[rVV10] HfTe2 (P63mc), +1% biaxial strain in the (0001) plane: volume per atom = 32.3 A^3/atom
[DFT-HSE06] hcp Au, +1% uniaxial strain along [11-20]: volume per atom = 17.7 A^3/atom; vs lab value: unstrained Au (P63/mmc): volume = 17.77 Å³/atom (diffraction)
[DFT-PBEsol] Ag4Rb3KSe4 (I4mm, #107): volume per atom = 26.6 A^3/atom
[HSE12] PbZnCuAgSe4 (I-4, #82): volume per atom = 25.5 A^3/atom
[DFT-r2SCAN] ZnCoRhTa (I-4m2, #119), at 20 GPa: volume per atom = 12.6 A^3/atom
[DFT-PBEsol] Al5Hf3B (R32, #155): volume per atom = 16.1 A^3/atom
[DFT-r2SCAN] In2Al2N2PAs (Pmm2, #25), +1% biaxial strain in the (100) plane: volume per atom = 18.0 A^3/atom
[DFT-HSE06] Ga3AlAs2Sb2 (C2, #5): volume per atom = 25.8 A^3/atom